Calculated properties

ordered Ga0.75Al0.25P (I-42m) / Boltzmann equation in the hybrid HSE06 / relative coherence contribution to the lattice thermal conductivity at 300 K (BTE, HSE06): 0.19 % / κL,max/κL,min at 300 K (HSE06, BTE): 1.01 / κL along the lowest-κ direction at 300 K (HSE06, BTE): 58.31 W/m·K / mean relative phonon linewidth at 300 K (BTE, HSE06): 0.58 % / average lattice thermal conductivity at 300 K (HSE06): 58.47 W/m·K
BaCuScS3 (Cmcm) / Boltzmann equation in the hybrid HSE06 / relative coherence contribution to the lattice thermal conductivity at 300 K (BTE, HSE06): 6.09 % / κL,max/κL,min at 300 K (HSE06, BTE): 1.89 / κL along the lowest-κ direction at 300 K (HSE06, BTE): 2.16 W/m·K / mean relative phonon linewidth at 300 K (BTE, HSE06): 2.36 % / average lattice thermal conductivity at 300 K (HSE06): 2.9 W/m·K
Cu2Mg(PO4)2 (P1) / Boltzmann equation in the hybrid HSE06 / relative coherence contribution to the lattice thermal conductivity at 300 K (BTE, HSE06): 4.06 % / mean relative phonon linewidth at 300 K (BTE, HSE06): 1.67 %
GaAs (gallium(III) arsenide) / Boltzmann equation in the hybrid HSE06 / relative coherence contribution to the lattice thermal conductivity at 300 K (BTE, HSE06): 0.00 % / κL,max/κL,min at 300 K (HSE06, BTE): 1.00 / κL along the lowest-κ direction at 300 K (HSE06, BTE): 45.05 W/m·K / mean relative phonon linewidth at 300 K (BTE, HSE06): 0.50 % / average lattice thermal conductivity at 300 K (HSE06): 45.1 W/m·K [experiment: thermal conductivity = 0.45 W/(cm K) (zincblende, 300 K)]
Rb3AuPb4 (Pmmn) / Boltzmann equation in the hybrid HSE06 / relative coherence contribution to the lattice thermal conductivity at 300 K (BTE, HSE06): 14.90 % / κL,max/κL,min at 300 K (HSE06, BTE): 2.53 / κL along the lowest-κ direction at 300 K (HSE06, BTE): 0.23 W/m·K / mean relative phonon linewidth at 300 K (BTE, HSE06): 6.57 % / average lattice thermal conductivity at 300 K (HSE06): 0.352 W/m·K
Ca4PtO6 (R-3c) / Boltzmann equation in the hybrid HSE06 / relative coherence contribution to the lattice thermal conductivity at 300 K (BTE, HSE06): 15.41 % / κL,max/κL,min at 300 K (HSE06, BTE): 1.61 / κL along the lowest-κ direction at 300 K (HSE06, BTE): 3.07 W/m·K / mean relative phonon linewidth at 300 K (BTE, HSE06): 2.49 % / average lattice thermal conductivity at 300 K (HSE06): 3.7 W/m·K
LaGeBO5 (P31) / Boltzmann equation in the hybrid HSE06 / relative coherence contribution to the lattice thermal conductivity at 300 K (BTE, HSE06): 13.45 % / κL,max/κL,min at 300 K (HSE06, BTE): 1.89 / phonon thermal conductivity κph at 300 K in the direction of poorest heat conduction, calculated with HSE06: 2.59 W/m·K / mean relative phonon linewidth at 300 K (BTE, HSE06): 1.98 % / HSE06-BTE ⟨κl⟩ at 300 K: 3.36 W/m·K
ordered Ga0.5Al0.5Sb (R3m) / Boltzmann equation in the hybrid HSE06 / relative coherence contribution to the lattice thermal conductivity at 300 K (BTE, HSE06): 0.13 % / κL,max/κL,min at 300 K (HSE06, BTE): 1.06 / κL along the lowest-κ direction at 300 K (HSE06, BTE): 41.80 W/m·K / mean relative phonon linewidth at 300 K (BTE, HSE06): 0.36 % / HSE06-BTE ⟨κl⟩ at 300 K: 43.34 W/m·K / HSE06 mean lattice thermal conductivity κ_lat at 300 K including boundary scattering in 20 nm grains: 4.34 W/m·K
HoBiS3 (R3c) / Boltzmann equation in the hybrid HSE06 / relative coherence contribution to the lattice thermal conductivity at 300 K (BTE, HSE06): 16.37 % / κL,max/κL,min at 300 K (HSE06, BTE): 1.13 / κL along the lowest-κ direction at 300 K (HSE06, BTE): 1.48 W/m·K / mean relative phonon linewidth at 300 K (BTE, HSE06): 5.06 % / average lattice thermal conductivity at 300 K (HSE06): 1.54 W/m·K
Sn3Se4 (R-3m) / Boltzmann equation in the hybrid HSE06+D3 / relative coherence contribution to the lattice thermal conductivity at 300 K (BTE, HSE06): 6.74 % / mode-averaged phonon linewidth normalized by frequency at 300 K with the HSE06 hybrid functional: 2.1 %
AuSe2 (P21/m) / Boltzmann equation in the hybrid HSE06+D3 (remark: relaxed again to an a axis 10% shorter than its try's) / relative coherence contribution to the lattice thermal conductivity at 300 K (BTE, HSE06): 4.34 % / mean relative phonon linewidth at 300 K (BTE, HSE06): 1.53 %
geikielite (MgTiO3) (R-3) / Boltzmann equation in the hybrid HSE06 / relative coherence contribution to the lattice thermal conductivity at 300 K (BTE, HSE06): 5.21 % / κL,max/κL,min at 300 K (HSE06, BTE): 1.09 / κL along the lowest-κ direction at 300 K (HSE06, BTE): 10.48 W/m·K / mean relative phonon linewidth at 300 K (BTE, HSE06): 1.92 % / HSE06-BTE ⟨κl⟩ at 300 K: 11.14 W/m·K / HSE06 mean lattice thermal conductivity κ_lat at 300 K including boundary scattering in 20 nm grains: 4.68 W/m·K [experiment: thermal conductivity = 6.7 W/(m K) (ceramic, 298 K, 1.7% porosity)]
ordered ZnSn0.5Si0.5N2 (Pmn21) / Boltzmann equation in the hybrid HSE06 / relative coherence contribution to the lattice thermal conductivity at 300 K (BTE, HSE06): 0.38 % / κL,max/κL,min at 300 K (HSE06, BTE): 1.26 / κL along the lowest-κ direction at 300 K (HSE06, BTE): 34.57 W/m·K / mean relative phonon linewidth at 300 K (BTE, HSE06): 0.68 % / average lattice thermal conductivity at 300 K (HSE06): 40.0 W/m·K
Sc2S3 (scandium sesquisulfide) (Fddd) / Boltzmann equation in the hybrid HSE06 / relative coherence contribution to the lattice thermal conductivity at 300 K (BTE, HSE06): 7.21 % / HSE06 anisotropy ratio (max/min) of the lattice thermal conductivity at 300 K: 1.07 / phonon thermal conductivity κph at 300 K in the direction of poorest heat conduction, calculated with HSE06: 4.99 W/m·K / mode-averaged phonon linewidth normalized by frequency at 300 K with the HSE06 hybrid functional: 1.2 % / HSE06-BTE ⟨κl⟩ at 300 K: 5.16 W/m·K
Zn5In2S8 (I-4m2) / Boltzmann equation in the hybrid HSE06 / relative coherence contribution to the lattice thermal conductivity at 300 K (BTE, HSE06): 1.79 % / κL,max/κL,min at 300 K (HSE06, BTE): 1.07 / κL along the lowest-κ direction at 300 K (HSE06, BTE): 9.82 W/m·K / mean relative phonon linewidth at 300 K (BTE, HSE06): 1.55 % / average lattice thermal conductivity at 300 K (HSE06): 10.1 W/m·K
AgIn3Sb2Te2 (P-4m2) / Boltzmann equation in the hybrid HSE06 / relative coherence contribution to the lattice thermal conductivity at 300 K (BTE, HSE06): 2.09 % / mean relative phonon linewidth at 300 K (BTE, HSE06): 2.46 %
AuScO2 (R-3m) / Boltzmann equation in the hybrid HSE06 / relative coherence contribution to the lattice thermal conductivity at 300 K (BTE, HSE06): 0.67 % / κL,max/κL,min at 300 K (HSE06, BTE): 1.62 / κL along the lowest-κ direction at 300 K (HSE06, BTE): 17.70 W/m·K / mode-averaged phonon linewidth normalized by frequency at 300 K with the HSE06 hybrid functional: 1.4 % / average lattice thermal conductivity at 300 K (HSE06): 21.38 W/m·K
ZnSe (zinc(II) selenide) (P63mc) / Boltzmann equation in the hybrid HSE06 / relative coherence contribution to the lattice thermal conductivity at 300 K (BTE, HSE06): 2.36 % / κL,max/κL,min at 300 K (HSE06, BTE): 1.28 / phonon thermal conductivity κph at 300 K in the direction of poorest heat conduction, calculated with HSE06: 12.2 W/m·K / mean relative phonon linewidth at 300 K (BTE, HSE06): 0.91 % / HSE06-BTE ⟨κl⟩ at 300 K: 14.53 W/m·K [experiment: ZnSe (F-43m): thermal conductivity = 19 W/(m K) (300 K)]
ZnSiAsP (I212121) / Boltzmann equation in the hybrid HSE06 / relative coherence contribution to the lattice thermal conductivity at 300 K (BTE, HSE06): 0.44 % / κL,max/κL,min at 300 K (HSE06, BTE): 1.05 / κL along the lowest-κ direction at 300 K (HSE06, BTE): 19.27 W/m·K / mean relative phonon linewidth at 300 K (BTE, HSE06): 0.72 % / average lattice thermal conductivity at 300 K (HSE06): 19.8 W/m·K
BaMg2Sb2 (P-3m1) / Boltzmann equation in the hybrid HSE06 / relative coherence contribution to the lattice thermal conductivity at 300 K (BTE, HSE06): 0.79 % / κL,max/κL,min at 300 K (HSE06, BTE): 1.10 / κL along the lowest-κ direction at 300 K (HSE06, BTE): 5.70 W/m·K / mean relative phonon linewidth at 300 K (BTE, HSE06): 0.91 % / average lattice thermal conductivity at 300 K (HSE06): 6.08 W/m·K
HgBeS2 (I-42d) / Boltzmann equation in the hybrid HSE06 / relative coherence contribution to the lattice thermal conductivity at 300 K (BTE, HSE06): 7.10 % / κL,max/κL,min at 300 K (HSE06, BTE): 1.20 / κL along the lowest-κ direction at 300 K (HSE06, BTE): 2.32 W/m·K / mean relative phonon linewidth at 300 K (BTE, HSE06): 2.66 % / average lattice thermal conductivity at 300 K (HSE06): 2.63 W/m·K
CuPt-ordered Ga0.5Al0.5As (R3m) / Boltzmann equation in the hybrid HSE06 / relative coherence contribution to the lattice thermal conductivity at 300 K (BTE, HSE06): 0.18 % / κL,max/κL,min at 300 K (HSE06, BTE): 1.18 / κL along the lowest-κ direction at 300 K (HSE06, BTE): 39.27 W/m·K / mean relative phonon linewidth at 300 K (BTE, HSE06): 0.32 % / HSE06-BTE ⟨κl⟩ at 300 K: 44.09 W/m·K / HSE06 mean lattice thermal conductivity κ_lat at 300 K including boundary scattering in 20 nm grains: 6.7 W/m·K [experiment: Ga0.5Al0.5As (alloy, F-43m): thermal conductivity = 11 W/(m K) (alloy)]
ordered Cd0.25Zn0.75S (P-43m) / Boltzmann equation in the hybrid HSE06 / relative coherence contribution to the lattice thermal conductivity at 300 K (BTE, HSE06): 1.12 % / κL,max/κL,min at 300 K (HSE06, BTE): 1.00 / κL along the lowest-κ direction at 300 K (HSE06, BTE): 16.43 W/m·K / mean relative phonon linewidth at 300 K (BTE, HSE06): 1.55 % / average lattice thermal conductivity at 300 K (HSE06): 16.4 W/m·K
ordered In0.25Al0.75As (P-43m) / Boltzmann equation in the hybrid HSE06 / relative coherence contribution to the lattice thermal conductivity at 300 K (BTE, HSE06): 0.62 % / κL,max/κL,min at 300 K (HSE06, BTE): 1.00 / κL along the lowest-κ direction at 300 K (HSE06, BTE): 31.37 W/m·K / mean relative phonon linewidth at 300 K (BTE, HSE06): 0.35 % / average lattice thermal conductivity at 300 K (HSE06): 31.4 W/m·K
thortveitite-type yttrium pyrosilicate / Boltzmann equation in the hybrid HSE06 / relative coherence contribution to the lattice thermal conductivity at 300 K (BTE, HSE06): 3.04 % / HSE06 anisotropy ratio (max/min) of the lattice thermal conductivity at 300 K: 1.57 / phonon thermal conductivity κph at 300 K in the direction of poorest heat conduction, calculated with HSE06: 7.36 W/m·K / mode-averaged phonon linewidth normalized by frequency at 300 K with the HSE06 hybrid functional: 1.6 % / HSE06-BTE ⟨κl⟩ at 300 K: 9.36 W/m·K [experiment: thermal conductivity = 5.4 W/(m K) (295 K)]
SrCa2O3 (P-3m1) / Boltzmann equation in the hybrid HSE06 / relative coherence contribution to the lattice thermal conductivity at 300 K (BTE, HSE06): 3.03 % / κL,max/κL,min at 300 K (HSE06, BTE): 1.18 / κL along the lowest-κ direction at 300 K (HSE06, BTE): 7.80 W/m·K / mean relative phonon linewidth at 300 K (BTE, HSE06): 2.19 % / HSE06-BTE ⟨κl⟩ at 300 K: 8.71 W/m·K / HSE06 mean lattice thermal conductivity κ_lat at 300 K including boundary scattering in 20 nm grains: 4.02 W/m·K
calcite-type scandium borate (R-3c) / Boltzmann equation in the hybrid HSE06 / relative coherence contribution to the lattice thermal conductivity at 300 K (BTE, HSE06): 2.00 % / κL,max/κL,min at 300 K (HSE06, BTE): 1.06 / κL along the lowest-κ direction at 300 K (HSE06, BTE): 17.74 W/m·K / mean relative phonon linewidth at 300 K (BTE, HSE06): 1.10 % / average lattice thermal conductivity at 300 K (HSE06): 18.45 W/m·K [experiment: thermal conductivity = 23 W/(m K) (along c, 300 K, absolute steady-state longitudinal heat flow)]
AgGa5Se8 (P-42m) / Boltzmann equation in the hybrid HSE06 / relative coherence contribution to the lattice thermal conductivity at 300 K (BTE, HSE06): 4.20 % / κL,max/κL,min at 300 K (HSE06, BTE): 3.20 / phonon thermal conductivity κph at 300 K in the direction of poorest heat conduction, calculated with HSE06: 1.28 W/m·K / mean relative phonon linewidth at 300 K (BTE, HSE06): 1.68 % / HSE06-BTE ⟨κl⟩ at 300 K: 3.16 W/m·K
Sr2Mn2O5 (Pbam) / Boltzmann equation in the hybrid HSE06 / relative coherence contribution to the lattice thermal conductivity at 300 K (BTE, HSE06): 9.03 % / mode-averaged phonon linewidth normalized by frequency at 300 K with the HSE06 hybrid functional: 2.2 %
Y2MnFeO6 (P21/c) / Boltzmann equation in the hybrid HSE06 / relative coherence contribution to the lattice thermal conductivity at 300 K (BTE, HSE06): 17.55 % / mode-averaged phonon linewidth normalized by frequency at 300 K with the HSE06 hybrid functional: 3.3 %
calcium ferrite-type CaAl2O4 (Pnma) / Boltzmann equation in the hybrid HSE06 / relative coherence contribution to the lattice thermal conductivity at 300 K (BTE, HSE06): 5.86 % / κL,max/κL,min at 300 K (HSE06, BTE): 2.32 / phonon thermal conductivity κph at 300 K in the direction of poorest heat conduction, calculated with HSE06: 9.26 W/m·K / mean relative phonon linewidth at 300 K (BTE, HSE06): 1.06 % / HSE06-BTE ⟨κl⟩ at 300 K: 13.60 W/m·K
CoAsS (Pmn21) / Boltzmann equation in the hybrid HSE06 / relative coherence contribution to the lattice thermal conductivity at 300 K (BTE, HSE06): 0.06 % / κL,max/κL,min at 300 K (HSE06, BTE): 1.26 / κL along the lowest-κ direction at 300 K (HSE06, BTE): 46.77 W/m·K / mean relative phonon linewidth at 300 K (BTE, HSE06): 0.18 % / average lattice thermal conductivity at 300 K (HSE06): 53.1 W/m·K